Calculated properties

[mBEEF] tetragonal lead orthostannate in I4/mmm, no. 139: calculated bandgap = 2.55 eV
[rev-vdW-DF2] trigonal Hf3B2N in P-3m1, no. 164, ε = +2.4% along [0001], all other strain components zero: calculated bandgap = 0.00 eV
[GW (G₀W₀@HSE06)] monoclinic InAl3BP5 in Cm, no. 8: calculated bandgap = 2.03 eV
[DFT (LDA)] MgHgGe2P4 in I-4: calculated bandgap = 0.89 eV
[DFT (LDA)] rhombohedral Ga2S2Te in R-3m, no. 166, -3% (0001) biaxial strain, out-of-plane dimension fixed: calculated bandgap = 0.00 eV
[DD-RSH-CAM] ZnO in P3m1, -1.2% uniaxial strain along [11-20]: calculated bandgap = 3.23 eV; vs measured: unstrained ZnO (phase not stated): band gap = 3.2 eV (near room temperature)
[PBEsol+U] monoclinic nickel tungsten oxide: calculated bandgap = 2.23 eV; vs measured: optical gap = 3.0 eV (from a Tauc plot that assumes an indirect gap, at room temperature, by optical absorption, on a platelet of compacted powder)
[DFT-PBEsol] rhombohedral Ni2AuIn4 in R-3m, no. 166: calculated bandgap = 0.00 eV
[GW (G₀W₀@r2SCAN)] B-Ta2O5 in C2/c, -1.5% uniaxial strain along [100]: calculated bandgap = 4.82 eV; vs measured: unstrained Ta2O5 (phase not stated): band gap = 3.85 eV (crystalline)
[hybrid DFT (HSE06)] rhombohedral HgZn4S2Se3 in R3m, no. 160, -1.6% isotropic strain within the (10-10) plane: calculated bandgap = 1.87 eV
[DD-RSH-CAM] tetragonal strontium tungsten oxide, uniaxially strained by +1.5% along [110]: calculated bandgap = 7.76 eV
[DFT (LDA)] monoclinic PdCoNiAuIn6 in Pm, no. 6, +1.5% isotropic strain within the (001) plane: calculated bandgap = 0.00 eV
[hybrid DFT (HSE06)] orthorhombic C5H12Cl2N2Pd in P2_12_12_1, no. 19, at p = 4.5 GPa: calculated bandgap = 3.72 eV
[DFT (r2SCAN)] monoclinic PbTiGeO5 in C2/c, no. 15: calculated bandgap = 2.24 eV
[hybrid DFT (HSE06)] triclinic Sc2W2BC2 in P1, no. 1, +1.6% (001) biaxial strain, out-of-plane dimension fixed: calculated bandgap = 0.00 eV
[sX-LDA] rhombohedral PbP in R-3m, no. 166: calculated bandgap = 0.00 eV
[hybrid DFT (HSE06)] orthorhombic Ga6AlN3As4 in Imm2, no. 44: calculated bandgap = 0.46 eV
[hybrid DFT (HSE06)] orthorhombic Cs4Sn2Cl4IBr3 in Amm2, no. 38: calculated bandgap = 2.16 eV
[HISS] tetragonal CoPt in P4/nmm, no. 129: calculated bandgap = 0.00 eV; vs measured: CoPt (P4/mmm): band gap = 0 eV (metallic, no gap)
[DFT (r2SCAN)] tetragonal TiNiCo6 in P4/mmm, no. 123, P4/mmm ordered phase, 33% dissimilar pairs (remark: doubtful): calculated bandgap = 0.00 eV
[DFT-PBEsol] rhombohedral ScPd2Ga4 in R-3m, no. 166, uniaxially strained by +1% along [11-20]: calculated bandgap = 0.00 eV
[hybrid DFT (HSE06)] cubic NbNi2Si in Fm-3m, no. 225: calculated bandgap = 0.00 eV
[rVV10] monoclinic C5H10N2Te2 in C2/c, no. 15, at p = 6 GPa: calculated bandgap = 0.91 eV
[PBEsol+D3(BJ)] Ca2Si3O8 in C2/m, -0.5% biaxial strain in the (001) plane: calculated bandgap = 4.45 eV
[hybrid DFT (HSE06)] trigonal Ti6In2N in P-3m1, no. 164, at p = 1.5 GPa: calculated bandgap = 0.00 eV
[B3LYP] Cs2AgCoCl6 in P-3m1: calculated bandgap = 2.76 eV
[PBEsol+DMFT] Mg7CuO8 in R-3m, at 10 GPa: calculated bandgap = 4.21 eV
[DFT-PBEsol] CuIn6Sb2 in P-62m: calculated bandgap = 0.00 eV
[hybrid DFT (HSE06)] RuPt6Ag3 in P3m1: calculated bandgap = 0.00 eV
[HSE03] monoclinic Ga2NP in Cm, no. 8: calculated bandgap = 0.61 eV
[DFT-PBEsol] V4ZnC2As in P-6m2: calculated bandgap = 0.00 eV
[r2SCAN+rVV10] Zn2HgN6F6 in C2/m: calculated bandgap = 3.77 eV